Calculated properties

PET-OMAD-S (machine-learned potential) gives AlBAs2 [P-4m2] (+2% biaxial strain in the (001) plane, other dimensions held) an energy relative to the unstrained structure of 8.649 meV atom⁻¹ and a mean in-plane stress σ∥ (positive = tensile) of 3.679 GPa. PBEsol gives rock-salt LiCl [Fm3̄m] ((110) in-plane biaxial strain of +3%) (remark: without LO-TO splitting) a top zone-centre optical mode of 197 cm^-1. In the lab, LiCl (Fm-3m) shows a highest zone-centre phonon of 201 cm⁻¹ (film, far-infrared transmission). LDA gives LuIn₃ [Pm3̄m] (remark: doubtful) an average band velocity magnitude at EF of 7.116 10⁵ m/s. PBE gives alpha-Ti [P63/mmc] a ρλ figure of merit for basal-plane transport of 12.47 10⁻¹⁶ Ω m² and a ρλ along the c-axis of 9.814 10⁻¹⁶ Ω m². PET-OMAD-S (machine-learned potential) predicts that O3-NaRhO₂ has a polycrystalline shear modulus in the Voigt-Reuss-Hill approximation of 67.67 GPa, an isotropic Young's modulus in the Voigt–Reuss–Hill (VRH) scheme of 171.8 GPa, a stiffness matrix element C11 of 270.6 GPa, a stiffness matrix element C12 of 97.92 GPa, a stiffness matrix element C13 of 70.71 GPa and a stiffness matrix element C33 of 152.0 GPa. PBE predicts that TaP [P-6m2] has a V/N of 16 Å3/atom. HSE06@PBE gives ordered Mg₀.₂₅Zn₀.₇₅Se [Cm] a calculated band gap of 2.5 eV. LAK predicts that ordered Sc₀.₅Al₀.₅N [R3m] (-1.6% [11̄00] uniaxial strain) has a calculated smallest direct gap of 3.805 eV.